[SevenNet-0 (machine-learned potential)] Ba2BiTaO6 [P4/mmm]: cell volume per atom = 16.3 Å³/atom
[LDA] gray antimony (Sb), +1.2% biaxial strain parallel to (0001): cell volume per atom = 29.5 Å³/atom; vs measured: unstrained Sb (R-3m): volume 29.99 Å³/atom (78 K, diffraction)
[PET-OMat-S (machine-learned potential)] Pb4SnS4Te [R3m], uniaxial strain ε = +3% along [010]: cell volume per atom = 28.4 Å³/atom
[r2SCAN] ordered PbGe0.25Sn0.75 [P2]: cell volume per atom = 36.8 Å³/atom
[AM05] LaCoO3 [R-3c]: cell volume per atom = 10.8 Å³/atom; vs measured: LaCoO3 (Pm-3m): volume 11.15 Å³/atom (diffraction)
[PBEsol] TaSb2PO10 [Amm2]: cell volume per atom = 14.7 Å³/atom
[LDA] fluorite-type HgF2, at 5 GPa: cell volume per atom = 13.1 Å³/atom; vs measured: HgF2 (Fm-3m) at ambient pressure: volume 14.17 Å³/atom (diffraction)
[r2SCAN] BaLaInO4 [I4mm]: cell volume per atom = 16.1 Å³/atom
[PET-OMAD-S (machine-learned potential)] Hf2VCN2 [P3m1]: cell volume per atom = 10.6 Å³/atom
[LAK] MoSnS2Te2 [Imm2]: cell volume per atom = 30.6 Å³/atom
[PBEsol] CoCuIn2 [P-6m2], at 9 GPa: cell volume per atom = 15.1 Å³/atom
[LDA] In2Te3 [Imm2]: cell volume per atom = 34.3 Å³/atom; vs measured: In2Te3 (F-43m): volume 35.18 Å³/atom (diffraction)
[LDA] Mo4SSe3Te4 [P3m1], +0.8% biaxial strain parallel to (0001): cell volume per atom = 22.0 Å³/atom
[PBE] In4Ga3P7 [R3m]: cell volume per atom = 24.0 Å³/atom
[CHGNet 0.3.0 (machine-learned potential)] Fe2S3 [R-3c], +0.8% biaxial strain parallel to (0001): cell volume per atom = 13.9 Å³/atom
[PBE] TaMoN2 [P-6m2]: cell volume per atom = 10.6 Å³/atom
[PBE] ordered Mg0.5Zn0.5O [P3m1], +0.8% biaxial strain parallel to (0001): cell volume per atom = 12.4 Å³/atom
[rVV10] Sn2SSe [Amm2]: cell volume per atom = 26.8 Å³/atom
[r2SCAN] In2GaP3 [I-4m2], -1% biaxial strain in the (001) plane: cell volume per atom = 23.6 Å³/atom
[SevenNet-0 (machine-learned potential)] Sr2ZrRuO6 [I4/m]: cell volume per atom = 13.5 Å³/atom
[EAM (force field)] W2Ta3 [Fmmm], -2% uniaxial strain along [100]: cell volume per atom = 16.9 Å³/atom
[LDA] ordered Ta1.5Nb0.5O5 [Pm], -0.8% biaxial strain parallel to (001): cell volume per atom = 13.4 Å³/atom
[MACE-MPA-0 (machine-learned potential)] LiAgO [F-43m]: cell volume per atom = 13.5 Å³/atom
[PBE] ZrGa2-type TiAl2, -0.75% biaxial strain parallel to (001): cell volume per atom = 15.9 Å³/atom; vs measured: unstrained TiAl2 (Cmmm): volume 16.09 Å³/atom (diffraction)